Simulation summary

Formula & Space group & Case & Functional & Remark & Result & experimental value \\
\hline
triclinic Bi$_{4}$Ta$_{2}$O$_{11}$ & P$\bar{1}$, #2 & Zr dopant on a Ta site (site 1 of 2), 1 in 4 & HSE06 hybrid DFT & - & ΔE$_{sub}$ 0.8 eV & - \\
monoclinic AgHg$_{2}$InS$_{4}$ & Cm, #8 & (010)-oriented surface, 10.3 Å film & HSEsol & - & electron affinity 4.6 eV & - \\
monoclinic GeSe & Cm, #8 & - & HSE06 hybrid DFT & - & computed max. energy gap near E$_{F}$ 1.100 eV; computed HOMO-LUMO gap 1.100 eV & GeSe (Pnma): band gap 1.2 eV (optical) \\
tetragonal La$_{2}$PdGa & P4/mmm, #123 & (110)-oriented surface, 5.1 Å film & HSE06 hybrid DFT & - & computed bandgap 0.0 eV & - \\
monoclinic FrCuAs & C2/m, #12 & (110)-oriented surface, 11.9 Å film & DFT (PBEsol) & - & computed bandgap 0.0 eV & - \\
orthorhombic CdZnO$_{2}$ & Pna2$_{1}$, #33 & Ga dopant on a Cd site, 1 in 8 & r2SCAN meta-GGA & - & length of lattice vector a 5.871 Å; b-axis length 6.810 Å; unit cell dimension c 5.449 Å; doped-site bond distance d$_{avg}$, averaged over the 4 nearest neighbours 1.885 Å; per-atom volume change ΔV/V$_{0}$ -1.637 % & - \\
trigonal CuPtF$_{6}$ & P$\bar{3}$1c, #163 & neutral native Pt interstitial, 48-atom cell & r2SCAN meta-GGA & - & maximum host-atom displacement 0.284 Å & - \\
orthorhombic CaTiO3 & Pnma & Ta substituting for Ti, 12.5% Ta & HLE16 & doubtful: the moment doesn't fit the electron count, so bands are partly filled on this k-mesh & total magnetic moment per cell 0.778 μB; largest atomic spin magnetic moment 0.196 μB & - \\